DFT results

Compound	Symmetry	Case	Functional	Remark	Compression modulus [GPa]	expt.
ordered Si$_{0.5}$Sn$_{0.5}$	P6$_3$mc	-	DFT-r2SCAN	-	63	-
LuSbAs	C2	-	PET-OMat-S (machine-learned potential)	-	68	-
cubic BiLi$_3$	-	-	DFT (LDA)	-	33	-
SrAl2ZrO6	P4/mmm	-	rigid-ion Morse (force field)	-	206	-
InPt$_6$As	P4/mmm	-	PET-MAD-S 1.6 (machine-learned potential)	-	187	-
SC16 AlAs	-	-	DFT-PBEsol	-	72	AlAs (zincblende, F-43m): bulk modulus 77 GPa
ordered InGa$_{0.5}$Al$_{0.5}$S$_3$	R3	-	MACE-MPA-0 (machine-learned potential)	-	80	-
Ru$_9$Nb$_2$Ta	P4/mmm	-	PET-MAD-S 1.6 (machine-learned potential)	-	240	-
Al$_5$InP$_6$	P3m1	-	DFT-PBEsol	-	83	-
PbSiBi$_2$	R3m	-	PET-MAD-S 1.6 (machine-learned potential)	-	31	-
fluorite-type CuAl$_2$	-	-	PET-OMat-S (machine-learned potential)	-	95	CuAl2 (I4/mcm): bulk modulus 117 GPa (powder, equation of state fit)
BeTe	F-43m	-	DFT-PBE	-	57	bulk modulus 66.8 GPa (zinc blende (B3), powder, 300 K)
Ga2Al2PSb3	Pm	-	DFT-PBEsol	-	57	-
ordered Cs$_3$Cd$_{0.5}$Zn$_{0.5}$Cl$_5$	I-42m	-	PET-OMat-S (machine-learned potential)	-	10	-
AlInO$_3$	R32	-	SevenNet-l3i5+D3(BJ) (machine-learned potential)	-	197	-
HgCdMgS$_3$	P3m1	-	DFT-PBEsol	-	60	-
HfZr2TaN4	P4mm	-	MACE-MPA-0 (machine-learned potential)	-	280	-
Al$_6$WTi	Cmmm	-	PET-MAD-S 1.6 (machine-learned potential)	-	134	-
cubic perovskite NbCaO$_3$	-	-	PET-OMAD-S (machine-learned potential)	-	191	-
Mg3Hg	Pm-3m	on the lattice of Mg3In	DFT-PBE	-	32	-
Pb2CdSe3	P-3m1	-	PET-MAD-S 1.6 (machine-learned potential)	-	54	-
CaB$_6$	Pm-3m	-	DFT-r2SCAN	-	154	bulk modulus 170 GPa (powder, synchrotron XRD in a diamond anvil cell at room temperature)
zinc-blende GaSb	F-43m	-	DFT-PBE	-	46	bulk modulus 56 GPa (polycrystal, 298 K)
Zr3GeO8	R-3m	-	rigid-ion Morse (force field)	-	293	-
Re$_3$Sb$_2$S$_3$	P-62m	-	PET-OMAD-S (machine-learned potential)	-	155	-
Co$_3$Pd$_2$	I4/mmm	-	EAM (force field)	-	187	-
ordered FeAs$_{0.5}$Sb$_{0.5}$	Amm2	-	PET-OMat-S (machine-learned potential)	-	102	-
AlSc$_2$N$_3$	I-4m2	-	MACE-MPA-0 (machine-learned potential)	doubtful: it relaxed to a cell whose proportions differ from the given one's by over 8%	156	-
CuSe	F-43m	-	PBE+D4	-	78	-
Ba$_3$SiS	Pm-3m	-	SevenNet-0 (machine-learned potential)	-	23	-
InAlHgTe$_2$Se$_2$	C2	-	SevenNet-l3i5 (machine-learned potential)	-	25	-
Bi2S3	R-3m	-	PBE+D3(BJ)	-	38	Bi2S3 (Pnma): bulk modulus 38.9 GPa (powder, pressure-volume equation of state)